DFT results

When Mg2Ga2Te5 [#164] is calculated with r²SCAN and r²SCAN+rVV10, the ε_inf is 8.42, the lattice contribution to the static dielectric constant is 5.20, the index of refraction is 2.90, the optical birefringence is 0.048, the normal-incidence reflectance below the band gap is 0.238 and the α_el is 45.4 Å³ per formula unit.

When monoclinic bismuth titanate is calculated with r2SCAN, the ε_inf is 6.25, the lattice contribution to the static dielectric constant is 77.6, the index of refraction is 2.50, the optical birefringence is 0.099, the normal-incidence reflectance below the band gap is 0.184 and the α_el is 37.2 Å³ per formula unit. Measurements on Bi4Ti3O12 (phase not stated) find a refractive index of 2.6725 (at 589 nm).

We ran HSE06 on CaLa3VO8 [Cmcm] and found that its ε_inf is 3.72, its index of refraction is 1.93, its optical birefringence is 0.063, its normal-incidence reflectance below the band gap is 0.100 and its α_el is 23.2 Å³ per formula unit.

We ran r2SCAN on barium aluminate [#19] and found that its ε_inf is 2.86, its index of refraction is 1.69, its optical birefringence is 0.006, its normal-incidence reflectance below the band gap is 0.066, its α_el is 9.52 Å³ per formula unit and its ω_LO,max is 955 cm⁻¹. Experiment gives BaAl2O4 (P63) a refractive index of 1.683 (at 589 nm).

When tetragonal double perovskite Sr2CdWO6 [I4/m] is calculated with HSE06, the ε_inf is 4.09, the index of refraction is 2.02, the optical birefringence is 0.013, the normal-incidence reflectance below the band gap is 0.114 and the α_el is 16.5 Å³ per formula unit.

We ran r²SCAN+U and HSE06 on CaVSi4O11 [#33] and found that its ε_inf is 2.29, its lattice contribution to the static dielectric constant is 2.28, its index of refraction is 1.51, its optical birefringence is 0.018, its normal-incidence reflectance below the band gap is 0.042 and its α_el is 18.7 Å³ per formula unit.

We ran HSE06 on Ca3Ti2O7 [#63] and found that its ε_inf is 4.48, its index of refraction is 2.12, its optical birefringence is 0.033, its normal-incidence reflectance below the band gap is 0.128 and its α_el is 18.3 Å³ per formula unit. In the lab, Ca3Ti2O7 (Cmc21) shows a refractive index of 2.16 (at 589 nm, least principal value).

When Ca2CoWO6 [#146] is calculated with r²SCAN+U and HSE06, the ε_inf is 4.38, the lattice contribution to the static dielectric constant is 21.7, the index of refraction is 2.09, the optical birefringence is 0.028, the normal-incidence reflectance below the band gap is 0.125 and the α_el is 15.0 Å³ per formula unit.

We ran PBEsol+U on cobalt pyrophosphate [#2] and found that its ε_inf is 3.55, its lattice contribution to the static dielectric constant is 6.59, its index of refraction is 1.88, its optical birefringence is 0.044, its normal-incidence reflectance below the band gap is 0.094 and its α_el is 13.0 Å³ per formula unit.

When CuMgRhF6 [P42nm] is calculated with HSE06, the ε_inf is 4.47, the index of refraction is 2.11, the optical birefringence is 0.297, the normal-incidence reflectance below the band gap is 0.128 and the α_el is 13.6 Å³ per formula unit.

When Y2MgSnO6 [#146] is calculated with r2SCAN, the ε_inf is 3.80, the lattice contribution to the static dielectric constant is 9.26, the index of refraction is 1.95, the optical birefringence is 0.049, the normal-incidence reflectance below the band gap is 0.104 and the α_el is 14.4 Å³ per formula unit.

When C-type VP3O9 [Cc] is calculated with HSE06, the ε_inf is 2.74, the index of refraction is 1.66, the optical birefringence is 0.014, the normal-incidence reflectance below the band gap is 0.061 and the α_el is 14.0 Å³ per formula unit.

We ran r²SCAN+U and HSE06 on Cs2KNiF6 [#139] and found that its ε_inf is 2.36, its lattice contribution to the static dielectric constant is 3.76, its index of refraction is 1.54, its optical birefringence is 0.020, its normal-incidence reflectance below the band gap is 0.045 and its α_el is 13.2 Å³ per formula unit.

We ran r²SCAN+U and HSE06 on pyrochlore Hg2Ni2SF6 (remark: has imaginary modes) and found that its ε_inf is 3.38, its index of refraction is 1.84, its optical birefringence is 0.000, its normal-incidence reflectance below the band gap is 0.087, its α_el is 16.3 Å³ per formula unit and its ω_LO,max is 430 cm⁻¹.

We ran HSE06 on Li2C6H4O8S2·2H2O [#2] and found that its ε_inf is 2.58, its index of refraction is 1.61, its optical birefringence is 0.231, its normal-incidence reflectance below the band gap is 0.054 and its α_el is 22.1 Å³ per formula unit.

We ran r²SCAN+U+rVV10 and HSE06 on Cs3Mo2Cl9 [#194] and found that its ε_inf is 3.05, its lattice contribution to the static dielectric constant is 2.23, its index of refraction is 1.75, its optical birefringence is 0.083, its normal-incidence reflectance below the band gap is 0.074 and its α_el is 39.6 Å³ per formula unit.

When AgNiIrF6 [#163] is calculated with r²SCAN+U and HSE06, the ε_inf is 2.57, the lattice contribution to the static dielectric constant is 2.26, the index of refraction is 1.60, the optical birefringence is 0.079, the normal-incidence reflectance below the band gap is 0.053 and the α_el is 10.4 Å³ per formula unit.

When MgZnS2 [#26] is calculated with r2SCAN, the ε_inf is 4.50, the lattice contribution to the static dielectric constant is 2.90, the index of refraction is 2.12, the optical birefringence is 0.030, the normal-incidence reflectance below the band gap is 0.129 and the α_el is 10.9 Å³ per formula unit.

When BaLaCrO4 [#107] is calculated with HSE06, the ε_inf is 4.54, the index of refraction is 2.13, the optical birefringence is 0.053, the normal-incidence reflectance below the band gap is 0.130 and the α_el is 12.8 Å³ per formula unit.

When rhombohedral LaAlO3 [R-3c] is calculated with r2SCAN, the ε_inf is 4.40, the lattice contribution to the static dielectric constant is 22.5, the index of refraction is 2.10, the optical birefringence is 0.012, the normal-incidence reflectance below the band gap is 0.126 and the α_el is 6.91 Å³ per formula unit. Measurements on it find an electronic permittivity of 4.51 (perovskite, single crystal, FTIR reflectivity with factorized TO-LO fit) and a refractive index of 2 (at 1240 nm, spectroscopic ellipsometry).

We ran r2SCAN on Ca3Mg2Cu2P4 [#164] and found that its ε_inf is 9.27, its lattice contribution to the static dielectric constant is 6.98, its index of refraction is 3.04, its optical birefringence is 0.222, its normal-incidence reflectance below the band gap is 0.256 and its α_el is 37.9 Å³ per formula unit.

When Ag2MgF4 [#65] is calculated with HSE06, the ε_inf is 2.35, the index of refraction is 1.53, the optical birefringence is 0.073, the normal-incidence reflectance below the band gap is 0.044 and the α_el is 8.20 Å³ per formula unit.

When AgCu2TaS4 [P-42m] is calculated with r2SCAN, the ε_inf is 5.31, the lattice contribution to the static dielectric constant is 0.36, the index of refraction is 2.30, the optical birefringence is 0.117, the normal-incidence reflectance below the band gap is 0.156 and the α_el is 25.8 Å³ per formula unit.

We ran HSE06 on Sr3MgGe2O8 [#15] and found that its ε_inf is 3.13, its index of refraction is 1.77, its optical birefringence is 0.031, its normal-incidence reflectance below the band gap is 0.077 and its α_el is 18.8 Å³ per formula unit.

When beta-BaHf(PO4)2 is calculated with HSE06, the ε_inf is 2.74, the index of refraction is 1.66, the optical birefringence is 0.005, the normal-incidence reflectance below the band gap is 0.061 and the α_el is 15.8 Å³ per formula unit.

When CrHfF6 [#139] is calculated with HSE06, the ε_inf is 2.01, the index of refraction is 1.42, the optical birefringence is 0.001, the normal-incidence reflectance below the band gap is 0.030 and the α_el is 8.30 Å³ per formula unit.

We ran HSE06 on gamma′-vanadium pentoxide and found that its ε_inf is 4.51, its index of refraction is 2.12, its optical birefringence is 0.377, its normal-incidence reflectance below the band gap is 0.129 and its α_el is 12.4 Å³ per formula unit. In experiments on V2O5 (Pmmn), the electronic permittivity is 4 and the refractive index is 2.42.

We ran r²SCAN and r²SCAN+rVV10 on defect chalcopyrite cadmium gallium selenide and found that its ε_inf is 6.62, its lattice contribution to the static dielectric constant is 3.17, its index of refraction is 2.57, its optical birefringence is 0.006, its normal-incidence reflectance below the band gap is 0.194 and its α_el is 27.8 Å³ per formula unit. When it is measured, the electronic permittivity is 6.7 (in the basal plane).

We ran r2SCAN on BaSc2Si3O10 [#11] and found that its ε_inf is 3.25, its lattice contribution to the static dielectric constant is 6.91, its index of refraction is 1.80, its optical birefringence is 0.046, its normal-incidence reflectance below the band gap is 0.082 and its α_el is 20.3 Å³ per formula unit.

When GaSiTe [#166] is calculated with r²SCAN and r²SCAN+rVV10, the ε_inf is 9.37, the lattice contribution to the static dielectric constant is 1.31, the index of refraction is 3.06, the optical birefringence is 0.379, the normal-incidence reflectance below the band gap is 0.257 and the α_el is 14.0 Å³ per formula unit.

When Ba4OS3 [Pmm2] is calculated with HSE06, the ε_inf is 4.16, the index of refraction is 2.04, the optical birefringence is 0.005, the normal-incidence reflectance below the band gap is 0.117 and the α_el is 29.5 Å³ per formula unit.

When AgScSe2 [P212121] is calculated with r2SCAN, the ε_inf is 9.64, the lattice contribution to the static dielectric constant is 12.0, the index of refraction is 3.10, the optical birefringence is 0.125, the normal-incidence reflectance below the band gap is 0.263 and the α_el is 15.8 Å³ per formula unit.